First-principles data

crystal  symmetry  system  theory  remark  highest Γ-point phonon frequency [1/cm]  experiment
rhombohedral TaNbC$_2$  R$\bar{3}$m, rhombohedral  -  PBEsol  without LO-TO splitting  675  -
CsCl-type ruthenium monoaluminide  -  -  PET-MAD-S 1.6 (machine-learned potential)  without LO-TO splitting  320  -
tetragonal LiBiSn$_2$O$_6$  P4/mmm, tetragonal  -  PBE  without LO-TO splitting  745  -
hexagonal MoNbN$_2$  P$\bar{6}$m2, hexagonal  -  PET-OMAD-S (machine-learned potential)  without LO-TO splitting  618  -
monoclinic In$_2$Ga$_3$P$_5$  C2, monoclinic  -  SevenNet-l3i5 (machine-learned potential)  without LO-TO splitting  325  -
SnSSe  -  atomically thin sheet  PET-OMat-S (machine-learned potential)  without LO-TO splitting  316  -
tetragonal WCoGe$_2$Si$_2$  P4/mmm, tetragonal  -  PBEsol  without LO-TO splitting  384  -
Sn3HfO8  R-3  -  PBE  without LO-TO splitting  640  -
trigonal HfSiC$_2$  P3m1, trigonal  -  MACE-MPA-0 (machine-learned potential)  without LO-TO splitting  767  -
cubic vanadium hemicarbide (V$_2$C)  Fd$\bar{3}$m, cubic  -  GFN1-xTB (tight binding)  without LO-TO splitting  502  -
rhombohedral bismuth scandium oxide (BiScO$_3$)  R3c, rhombohedral  at 5 GPa  r2SCAN  without LO-TO splitting  694  -
indium mononitride (InN)  -  -  PBE  without LO-TO splitting  539  InN (F-43m): highest zone-centre phonon 457 cm⁻¹ (film, Raman scattering)
zinc monoxide (ZnO)  -  -  Tersoff (force field)  without LO-TO splitting  662  highest zone-centre phonon 551.7 cm⁻¹ (single crystal, 10 K, inelastic neutron scattering)
PbSnTe2  R-3m  -  r2SCAN  without LO-TO splitting  109  Pb0.5Sn0.5Te (alloy, cubic rocksalt, Fm-3m): highest zone-centre phonon 41.13 cm⁻¹ (300 K, inelastic neutron scattering)
rhombohedral GaLaO3  R-3c  +2.4% biaxial strain in the (0001) plane, other dimensions held  PET-MAD-S 1.6+D3(BJ) (machine-learned potential)  without LO-TO splitting  656  -
hexagonal close-packed zirconium  -  +3.38% shear strain between [0001] and [1-100]  EAM (force field)  without LO-TO splitting  172  -